Computed values

GFN1-xTB (tight binding) gives CSi3 (R3m) an average volume per atom of 16.3 Å^3/atom.

PBE predicts that AlAgCu2 (P2/m) has an average volume per atom of 14.3 Å^3/atom.

r²SCAN predicts that 2H-Si0.5Ge0.5 (uniaxial strain ∥ [11-20]: +2.4%) has an average volume per atom of 21.8 Å^3/atom.

r²SCAN gives HfSnS4 (Cmmm) ((001) biaxial strain, ε = -2.4%) an average volume per atom of 22.2 Å^3/atom.

rev-vdW-DF2 predicts that MoReTe4 (P-6m2) (at 4 GPa) has an average volume per atom of 23.5 Å^3/atom.

PBE gives TiNbCuRuAl4 (P-4m2) (+1.5% uniaxial strain along [100]) an average volume per atom of 15.3 Å^3/atom.

PBE predicts that Mg3Bi2 (Pn-3m) has an average volume per atom of 32.0 Å^3/atom.

PET-MAD-S 1.6 (machine-learned potential) predicts that ordered Si0.5Ge2.5P4 (Pm) has an average volume per atom of 22.9 Å^3/atom.

PET-OMat-S (machine-learned potential) gives HoFe2Sn2 (I4/mmm) an average volume per atom of 20.3 Å^3/atom.

PBEsol gives CaSrSn2O6 (P4/mmm) (at 6 GPa) an average volume per atom of 12.7 Å^3/atom.

PET-OMAD-S (machine-learned potential) gives SnAl2 (Immm) (at 3 GPa) an average volume per atom of 19.1 Å^3/atom.

PBEsol predicts that Cd4HgSe2Te3 (Imm2) has an average volume per atom of 31.8 Å^3/atom.

rev-vdW-DF2 predicts that Cd2PI (P3m1) has an average volume per atom of 32.0 Å^3/atom.

PET-OMat-S (machine-learned potential) predicts that cubic SrTiO3 (Pm-3m) (+2% biaxial strain in the (001) plane) has an average volume per atom of 12.6 Å^3/atom. Measurements on unstrained SrTiO3 (Pm-3m) find a volume of 11.91 Å³/atom (diffraction).

PET-OMat-S (machine-learned potential) predicts that FeNiB2 (Amm2) has an average volume per atom of 8.0 Å^3/atom.

PBE+D3(BJ) predicts that ordered Mg0.5Zn0.5I2 (P2/m) has an average volume per atom of 32.4 Å^3/atom.

PET-OMAD-S (machine-learned potential) predicts that CdHgSeTe (I-4m2) has an average volume per atom of 31.4 Å^3/atom.

PET-OMat-S (machine-learned potential) predicts that orthorhombic La2Ti2O7 (Cmc21) ((001) biaxial strain, ε = -0.75%) has an average volume per atom of 13.0 Å^3/atom. In experiments on unstrained La2Ti2O7 (P21), the volume is 12.65 Å³/atom (diffraction).

PBEsol predicts that Nb2O5 (Pmm2) ((010) biaxial strain, ε = -1%) has an average volume per atom of 12.1 Å^3/atom. Experimentally, unstrained Nb2O5 (C2/c) has a volume of 11.91 Å³/atom (diffraction).

PBEsol predicts that NbZrSn2O8 (P-4m2) has an average volume per atom of 11.2 Å^3/atom.

PBE gives CdSiN2 (P3m1) (at 3 GPa) an average volume per atom of 12.2 Å^3/atom.

SCAN gives ordered In0.5Ga0.5Sb (P3m1) an average volume per atom of 31.7 Å^3/atom.

PBE gives GaBP2 (P-4m2) an average volume per atom of 16.1 Å^3/atom.

rigid-ion Morse (force field) predicts that Zn2SnGeO6 (R3) has an average volume per atom of 10.2 Å^3/atom.

SevenNet-l3i5 (machine-learned potential) predicts that Cu2CdSnO4 (P-3m1) (uniaxial strain ∥ [1-100]: -1%) has an average volume per atom of 15.1 Å^3/atom.

GFN1-xTB (tight binding) predicts that Ga5P2As2Sb (R3m) ((0001) biaxial strain, ε = -3%) has an average volume per atom of 23.3 Å^3/atom.

LDA predicts that TaNbO5 (P21/m) (at 8 GPa) has an average volume per atom of 13.1 Å^3/atom.

LDA+U predicts that AgSbTi2O6 (R3) ((0001) biaxial strain, ε = -1.5%) (remark: doubtful: it relaxed to a cell whose proportions differ from the given one's by over 8%) has an average volume per atom of 12.3 Å^3/atom.

r²SCAN predicts that GaAl2 (P-3m1) ((0001) biaxial strain, ε = +1.2%) has an average volume per atom of 16.3 Å^3/atom.

PBE gives cubic ZnS (uniaxial strain ∥ [001]: -1.6%) an average volume per atom of 20.1 Å^3/atom. Experimentally, unstrained ZnS (F-43m) has a volume of 19.78 Å³/atom (diffraction).

PBE+D3(BJ) predicts that Sb (R-3m) (started as P21/m) has an average volume per atom of 28.7 Å^3/atom. When Sb (Pm-3m) is measured, the volume is 31.55 Å³/atom (diffraction).

PBE predicts that ZrNbSiGe (Pmm2) has an average volume per atom of 17.9 Å^3/atom.